Compound & Symmetry & System & Theory & Remark & Result & expt. \\
\hline
Co$_{2}$NiIn$_{2}$ & R3m & in the Co$_{2}$NiAl$_{2}$ lattice & r²SCAN & - & density of states within about 0.2 eV of the Fermi energy 0.791 states/eV per atom; spin polarization near E$_{F}$ -54.86 %; largest on-site spin moment 1.443 μB & - \\
ordered Sc$_{0.25}$In$_{0.25}$Ga$_{0.5}$N & I-4 & - & evGW0@r²SCAN & - & calculated E$_{g}$^dir 3.084 eV & - \\
HfPtO$_{4}$ & I4$_{1}$md & - & r²SCAN & - & V/N 11.8 A^3/atom & - \\
Zn4STe3 & Amm2 & - & LDA & - & enthalpy of formation -0.46 eV/atom & - \\
ordered CdSe$_{0.8}$Te$_{0.2}$ & I4/m & - & PBEsol & - & density of states within about 0.4 eV of the Fermi energy 0.344 states/eV per atom; max. Γ phonon freq. (computed cell) 157.4 cm-1 & - \\
In2SnTe & I-42d & - & SevenNet-0 (machine-learned potential) & - & frequency of the lowest Γ-point optical mode (negative values denote imaginary frequencies) 40.62 cm-1 & - \\
ordered Mg$_{0.4}$Hg$_{0.4}$Zn$_{0.2}$S & I-4m2 & - & MACE-MPA-0 (machine-learned potential) & - & elastic modulus C$_{44}$ 28.88 GPa; polycrystalline Poisson's ratio ν (Hill average) 0.341; polycrystalline longitudinal sound velocity 4.168 km s⁻¹; isotropic aggregate V$_{S}$ 2.046 km s⁻¹; Θ$_{D}$ (elastic) 237.0 K & - \\
Ru$_{3}$Pt$_{2}$Ni & P4/mmm & +1.5% (100) biaxial strain, out-of-plane dimension fixed & PBEsol & - & density of states within about 0.2 eV of the Fermi energy 1.388 states/eV per atom; strain-induced change in total energy 12.78 meV per atom; average in-plane normal stress (+ tensile, − compressive) 9.639 GPa & - \\
KAlO$_{2}$ (potassium aluminate) & C2 & - & vdW-DF3-opt1 & - & V/N 18.5 A^3/atom & KAlO2 (Pbca): volume = 14.35 Å³/atom (diffraction) \\
ZnAlBSe$_{4}$ & I-4 & - & r²SCAN+D4 & - & mean clamped-ion dielectric constant 6.101; mean long-wavelength refractive index 2.470; Δn (n$_{e}$ − n$_{o}$) 0.018 & - \\
ordered Ga$_{0.4}$Al$_{0.6}$Sb & R3m & - & PET-OMat-S+D3(BJ) (machine-learned potential) & - & enthalpy of formation -0.07 eV/atom & - \\
ordered Cs$_{0.25}$Rb$_{0.75}$I$_{2}$ & Cm & - & vdW-DF3-opt2 & - & V/N 50.5 A^3/atom & - \\
In$_{4}$Ga$_{3}$Sb$_{3}$As$_{4}$ & R3m & - & HSE06 & - & calculated VBM–CBM gap 0.00 eV & - \\
RbMgSb & P4/nmm & P = 1 GPa & DD-PBE0 & - & calculated VBM–CBM gap 1.85 eV & - \\
CdSnAsSb & R3m & - & HSE06 & - & frequency of the lowest Γ-point optical mode (negative values denote imaginary frequencies) 39.79 cm-1 & - \\
Lu$_{6}$NbO$_{12}$ & R-3 & - & HISS & - & density of states within about 0.4 eV of the Fermi energy 0.383 states/eV per atom & - \\
Fe$_{2}$IrZn & P4/mmm & - & LDA & doubtful: it includes the strain energy of another functional's geometry & enthalpy of formation 0.01 eV/atom & - \\
Y$_{3}$GaAlN$_{5}$ & R3m & in the In$_{3}$GaAlN$_{5}$ lattice & r²SCAN & without LO-TO splitting & highest optical phonon frequency at Γ 871 cm-1 & - \\
Ga$_{3}$SbTe$_{2}$ & P-3m1 & - & rMS-RPBEl & - & density of states within about 0.2 eV of the Fermi energy 0.365 states/eV per atom & - \\
Mn2YBiO6 & R3 & on the lattice of Mg2YBiO6 & LDA & - & largest on-site spin moment 3.840 μB & - \\
MoAgNi$_{2}$ & I4/mmm & - & PET-OMat-S (machine-learned potential) & - & isotropic shear modulus μ (Hill approximation) 42.22 GPa; modulus of elasticity (Hill average) 118.1 GPa; elastic modulus C$_{11}$ 292.5 GPa; elastic modulus C$_{12}$ 103.4 GPa; elastic modulus C$_{13}$ 187.2 GPa; elastic modulus C$_{33}$ 209.1 GPa & - \\
PtAs2 & Pa-3 & - & SevenNet-l3i5 (machine-learned potential) & - & V/N 18.6 A^3/atom & volume = 17.71 Å³/atom (diffraction) \\
Cs$_{2}$Te (caesium telluride) & Fm-3m & - & WC & - & enthalpy of formation -1.22 eV/atom & Cs2Te (Pnma): formation enthalpy = -361.42 kJ/mol (solution calorimetry) \\
LaTiNiAs$_{2}$ & I-4m2 & - & r²SCAN-L & - & calculated VBM–CBM gap 0.00 eV & - \\
In3BP4 & Pmm2 & - & PET-OMAD-S (machine-learned potential) & - & isotropic shear modulus μ (Hill approximation) 37.47 GPa; modulus of elasticity (Hill average) 96.55 GPa; polycrystalline Poisson's ratio ν (Hill average) 0.288; polycrystalline longitudinal sound velocity 5.181 km s⁻¹; isotropic aggregate V$_{S}$ 2.826 km s⁻¹; Θ$_{D}$ (elastic) 339.1 K & - \\
CaMgScIn & F-43m & - & SOGGA & - & density of states within about 0.2 eV of the Fermi energy 0.661 states/eV per atom; average Fermi velocity 2.918 10⁵ m/s; isotropic shear modulus μ (Hill approximation) 30.72 GPa; modulus of elasticity (Hill average) 76.01 GPa; elastic modulus C$_{11}$ 67.04 GPa; elastic modulus C$_{12}$ 38.78 GPa & - \\
CaCuRuGe$_{2}$ & I-4m2 & - & r²SCAN & - & density of states within about 0.2 eV of the Fermi energy 0.548 states/eV per atom; Drude plasma energy ħω_p averaged over directions 4.006 eV; unscreened plasma energy in the basal plane 4.283 eV; ħω_p,c 3.385 eV; mean ρ$_{0}$ × λ over crystal directions 14.17 10⁻¹⁶ Ω m²; in-plane ρλ product 12.02 10⁻¹⁶ Ω m² & - \\
SrLaFe2O6 & Fm-3m & - & HSE06 & - & enthalpy of formation -2.36 eV/atom & - \\
Nb3Co2Cu & P-3m1 & - & r²SCAN+rVV10 & - & V/N 14.1 A^3/atom & - \\
Cs2ZnF5 & P4/mmm & +2% biaxial strain in the (001) plane & r²SCAN & - & V/N 21.9 A^3/atom & - \\
YVS4 & P-1 & at 2 GPa & rVV10 & - & frequency of the lowest Γ-point optical mode (negative values denote imaginary frequencies) 80.81 cm-1 & - \\
ZrRhBi & F-43m & on the lattice of ZrRhSb & r²SCAN & - & average distance from each atom to its closest neighbor 2.727 angstrom; mean bond length between the Bi site and its 4 nearest neighbours 2.727 angstrom & - \\